First-principles data

Ag2CdGeSSe3 (P1) by r²SCAN => formation energy per atom -0.4 eV per atom
Hf2Ge (I4/mcm), -1.5% uniaxial strain along [110] by vdW-DF3-opt1 => average volume per atom 19 Å^3/atom
LaInS2 (R-3m) by HSE => average volume per atom 29 Å^3/atom
Mo2Al3 (I4/mmm), -1.2% biaxial strain in the (001) plane by HSE => calculated bandgap 0.0 eV
HgI (I4/mmm), at 2 GPa by HSE06+D3 => average volume per atom 33 Å^3/atom [measured: HgI (I4/mmm) at ambient pressure: volume 34.92 Å³/atom (150 K, diffraction)]
AlHfTaO6 (P42nm), on the lattice of AlGeTaO6 by HSE => calculated bandgap 4.5 eV
ordered Ga0.8Al0.2Sb0.4As0.6 (No. 44) by GGA-PBEsol => average volume per atom 25 Å^3/atom
In2Al4P3Sb3 (No. 156), -3% biaxial strain in the (0001) plane by GGA-PBEsol => average volume per atom 25 Å^3/atom
PbHg2ZnTe4 (R3m) by HSE => unit-cell parameter a 4.570 Å, lattice parameter c 48.29 Å, calculated density 6.755 g cm⁻³, mean nearest-neighbour (NN) spacing 2.821 Å
HfZr2S3Te3 (No. 8), +1.2% biaxial strain in the (001) plane by DFT-LDA => electronic density of states near the Fermi level (within about 0.2 eV) 0.177 states/eV per atom
intermetallic NbRu4Al3 (No. 65) by rMS-RPBEl => electronic density of states near the Fermi level (within about 0.2 eV) 0.438 states/eV per atom
strontium zirconium fluoride SrZrF6 (No. 148) by r²SCAN => formation energy per atom -4.1 eV per atom